Zn₂SSe (I4̄2d, #122), -0.5% biaxial strain parallel to (110); HSE06; lattice parameter along the a axis 5.560 Å; cell length c 11.06 Å; density 4.698 g/cc; ⟨d_NN⟩ 2.376 Å; d_min(Zn–first shell) 2.351 Å; longest Zn–neighbour distance in the first coordination sphere 2.458 Å
InS (Pnnm, #58), -4.5% biaxial strain parallel to (010); r2SCAN; lattice parameter along the a axis 4.496 Å; b-axis length 10.86 Å; cell length c 3.785 Å; density 5.277 g/cc; ⟨d_NN⟩ 2.537 Å; d_min(S–first shell) 2.537 Å; vs observed: InS (Pnnm): a = 4.443, b = 10.642, c = 3.94 Å (diffraction, on the paper's own axes); unstrained InS (Pnnm): density = 5.18 g/cm³